| Crystal | Symmetry | System | measured | Method | Remark | Result |
|---|---|---|---|---|---|---|
| rhombohedral Bi₂Se₃ | - | - | volume = 28.38 Å³/atom (diffraction) | PBE0 | - | cell volume per atom 31.2 A^3/atom |
| half-Heusler YNiSb | - | - | - | GW (G0W0@r²SCAN) | - | calculated band-gap energy 0.57 eV |
| Cs₂AgBiCl₆ double perovskite | Fm3̄m, cubic | r2SCAN+rVV10 optimized structure | - | G0W0@r²SCAN, plus r²SCAN's shift by spin-orbit coupling | - | calculated direct band gap 3.74 eV |
| Pm-3m RuAl(110) on P3221 SiO2(01-11) | - | - | - | r²SCAN+rVV10 | - | interface dipole potential 0.04 eV |
| monoclinic Sr₂Mg₃Au₂ | C2/m, monoclinic | 197Au Mössbauer parameters | - | r2SCAN meta-GGA | - | Mössbauer quadrupole splitting of gold 1.71 mm/s; principal EFG component Vzz at the Au site 15.5 ×10²¹ V/m²; quadrupole asymmetry parameter for gold 0.49 |
| orthorhombic Sr₂RhIrGe₂ | Ibam, orthorhombic | - | - | r²SCAN+rVV10 | - | quadrupole asymmetry parameter for rhodium 0.76 |
| Rb3ZrF8 | I-42m | - | - | HSE06 hybrid DFT | - | maximum absolute local magnetic moment on F (atomic-sphere integration) 0.23 μB |
| NbAuZnAl | Pmmm | - | - | r2SCAN meta-GGA | - | absolute value of eQV_zz/h at the gold nucleus 391 MHz; highest nuclear quadrupole resonance frequency of gold 196 MHz |
| beta-TeO₂ | Pbca, orthorhombic | Nb(Te) defect, growth conditions giving the lowest defect formation energy | - | r²SCAN+rVV10 with HSE06 band edges | further charges may be stable | defect formation energy of the +1 charge state for EF at the valence band edge -0.37 eV; defect formation energy of the 0 charge state for EF at the valence band edge 1.98 eV; defect formation energy of the -1 charge state for EF at the valence band edge 4.20 eV |
| Hf2CoGe2 | C2/m | - | - | r2SCAN meta-GGA | - | modulus of elasticity in tension 203 GPa; universal elastic anisotropy (AU) 0.36 |
| BeSeO3·H2O | P212121 | at 300 K | - | r2SCAN meta-GGA | - | percent of heat-carrying phonon scattering due to four-phonon processes 7; percent of lattice heat conduction due to interband phonon tunneling 14 |
| triclinic La₃BCCl₃ | P1̄, triclinic | - | - | r2SCAN meta-GGA | - | magnetic moment 0.00 μB/atom |
| orthorhombic Ca₃PbH₂ | Cmcm, orthorhombic | - | - | r²SCAN with spin–orbit coupling | The undoped crystal's own electrons and holes change the coefficient by 10 μV/K or more up to 10¹⁸ per cm³ at 300 K, up to 10¹⁹ at 600 K and up to 10¹⁹ at 900 K, and the second set's often at heavier doping and lower temperature too. Those values hang on the gap, and on giving electrons and holes the same relaxation time. r2SCAN usually makes a gap too narrow. HSE06 gives these bands a gap of 0.26 eV | intrinsic thermopower at 300 K with a scattering rate proportional to the density of states -155 μV/K; intrinsic thermopower at 600 K with a scattering rate proportional to the density of states -139 μV/K; intrinsic thermopower at 900 K with a scattering rate proportional to the density of states -137 μV/K |
| monoclinic Ag₆Au₂Ga | C2/m, monoclinic | - | - | r2SCAN meta-GGA | - | absolute value of eQV_zz/h at the gallium nucleus 16.5 MHz; highest nuclear quadrupole resonance frequency of gallium 9.50 MHz |
| tetragonal K₃MnH₅ | I4/mcm, tetragonal | - | - | r²SCAN with spin–orbit coupling | - | orbital moment μL of Mn for spins parallel to the c axis 0.002 μB; Mn orbital moment for magnetization along the a axis 0.003 μB |
| trigonal CaRhIrO₆ | P3̄1c, trigonal | 193Ir Mössbauer parameters | - | r2SCAN meta-GGA | - | Mössbauer quadrupole splitting of iridium 1.33 mm/s; principal EFG component Vzz at the Ir site 8.53 ×10²¹ V/m²; quadrupole asymmetry parameter for iridium 0.20 |
| BaCu2GeS4 | P3121 | on the r2SCAN structure | band gap = 2.47 eV (powder) | G0W0@HSE06 | - | calculated band-gap energy 2.81 eV |
| Cu7Ag | I4/mmm | - | - | r2SCAN meta-GGA | - | spectral extent of optical hyperbolicity 0.00 eV |
| monoclinic Ba₈IrAu₂ | C2/m, monoclinic | 193Ir Mössbauer parameters | - | r2SCAN meta-GGA | - | Mössbauer quadrupole splitting of iridium -0.39 mm/s; principal EFG component Vzz at the Ir site -2.41 ×10²¹ V/m²; quadrupole asymmetry parameter for iridium 0.57 |
| tetragonal Mn₃NiPt₄ | I4/mmm, tetragonal | - | - | r2SCAN meta-GGA | - | principal EFG component Vzz at the Pt site 8.81 ×10²¹ V/m²; quadrupole asymmetry parameter for platinum 0.28 |
| hexagonal CmF₃ | P6₃/mmc, hexagonal | - | - | r²SCAN with spin–orbit coupling | - | MAE per unit volume -3.94 MJ/m³; MAE -1.3 meV per magnetic atom |
| tetragonal Ag₂HgO₂ | P4₃2₁2, tetragonal | - | - | GW (G0W0@r²SCAN) | - | calculated band-gap energy 1.43 eV |
| orthorhombic Mn₂N | Cmcm, orthorhombic | - | - | r2SCAN meta-GGA | - | average partial charge on manganese by Bader partitioning 0.75 e; average partial charge on nitrogen by Bader partitioning -1.50 e |
| hexagonal ordered W₀.₅Mo₀.₅Se₁.₅S₀.₅ | P6̄m2, hexagonal | holes | - | HSE06 with spin–orbit coupling | - | (PF/τ)_max (300 K, abs(S) ≥ 100 μV/K) 2.2 ×10¹⁰ W/(m K² s); (PF/τ)_max (600 K, abs(S) ≥ 100 μV/K) 8.2 ×10¹⁰ W/(m K² s); (PF/τ)_max (900 K, abs(S) ≥ 100 μV/K) 22 ×10¹⁰ W/(m K² s) |